CoAu2Cu3Sn6 (P3m1), Zn substituting for Cu (next to 1 Co, 1 Cu and 6 Sn), 1 in 9 | r²SCAN | N(E) within ~0.4 eV of EF 0.415 states/eV per atom
orthorhombic RhNi4CuAl6 intermetallic (Amm2, no. 38), neutral vacancy on the Ni sublattice (V_{Ni}) (site 1 of 4), 24 atoms/cell | r²SCAN | N(E) within ~0.4 eV of EF 0.384 states/eV per atom
Mo2Ru5 (R-3m), (11-20) surface, 4.0 Å film | r²SCAN | E_surf 2.78 J m-2
monoclinic Ge1 Mg2 O8 Si2 (C2/m, no. 12) | HSE | theoretical maximum bandgap in the neighbourhood of the Fermi energy 5.319 eV | theoretical electronic gap between occupied and empty levels 5.319 eV
rhombohedral Ni4Zn intermetallic (R-3m, no. 166), (10-11) facet, 6.5 Å thin film | r²SCAN | mean nearest-neighbor separation 2.393 Å | slab thickness between the outermost nuclei 5.505 Å | shortest interatomic distance 2.367 Å
t-lanthanum vanadate, substitutional Se on the vanadium site (Se_{V}), on 1 of 8 sublattice sites | HSE | theoretical maximum bandgap in the neighbourhood of the Fermi energy 4.465 eV | theoretical electronic gap between occupied and empty levels 0.000 eV [experiment: undoped LaVO4 (monoclinic monazite, P21/c): band gap = 3.5 eV (powder)]
Ba5Nb4O15 (P-3m1), Ni substituting for Nb (3-fold site), 1 in 4 | rMS-RPBEl (remark: doubtful: it includes the strain energy of another functional's geometry) | substitution energy E_sub 9.81 eV
rhombohedral Cd3 S3 Te4 Zn4 (R3m, no. 160) | r²SCAN | a 4.235 Å | unit-cell edge length c 73.49 Å